First-principles data

Task: estimate the LDA result for MnVO4 in Cmcm (-3% uniaxial strain along [100]).
Answer: cell volume per atom 10.5 A^3/atom

Q: What does PBE give for cubic Li2GdIn in Fm-3m?
A: The cell volume per atom is 20.7 A^3/atom.

Q: What does LDA give for monoclinic Fe2Co2PdNi in Cm?
A: The cell volume per atom is 11.1 A^3/atom.

Task: estimate the SevenNet-0 (machine-learned potential) result for TiSiO4 in F-43m.
Answer: cell volume per atom 20.9 A^3/atom

Q: What does PET-OMAD-S (machine-learned potential) give for GaAl3P2As2 in Pm?
A: The cell volume per atom is 21.6 A^3/atom.

Q: What does LDA give for SrO in P4/nmm?
A: The cell volume per atom is 15.4 A^3/atom.
When SrO (Fm-3m) is measured, the volume is 17.18 Å³/atom (diffraction).

Q: What does PBE give for orthorhombic TiGeO4 in Cmmm?
A: The cell volume per atom is 10.3 A^3/atom.

Q: What does WC give for trigonal ordered Sc0.5Ga0.25Al0.25N in P3m1 (pressure: 3 GPa)?
A: The cell volume per atom is 12.3 A^3/atom.